First-principles data

Cs2SnBr2F2 in Pnma was studied in DD-r2SCANH with spin-orbit coupling, where its calculated band gap equals 5.80 eV.
Within DFT-HSE06, NaOCN in R3m is found to have a calculated band gap of 5.92 eV.
Within DFT-HSE06, KDyS2 in R-3m (remark: 4f levels left out) is found to have a calculated band gap of 3.25 eV.
Zr3Zn in Pm-3n was studied in DFT-r2SCAN, where its calculated band gap equals 0.00 eV.
SnTe in P213 was studied in HSEsol, where its calculated band gap equals 1.10 eV. As measured, SnTe (rock salt) has a band gap of 0.18 eV (300 K, direct).
PbS2 in C2/c was studied in HSE06 with spin-orbit coupling, where its calculated band gap equals 1.41 eV.
HfSi2O3N2 in Cm was studied in DFT-HSE06, where its calculated band gap equals 5.47 eV.
Within r2SCANh, α-BiB3O6 is found to have a calculated band gap of 5.23 eV. When BiB3O6 (C2) is measured, the band gap is 4.55 eV (single crystal).
Within DFT-HSE06, K4ZnO3 in Cc is found to have a calculated band gap of 2.91 eV.
Within DFT-r2SCAN, LaGe3Sb3Se9S3 in R3c is found to have a calculated band gap of 1.46 eV.
Within DFT-PBEsol, Cu4SiAsSe4 in I-4 is found to have a calculated band gap of 0.00 eV.
YAlO3 in Pnma was studied in DFT-HSE06, where its calculated band gap equals 7.36 eV.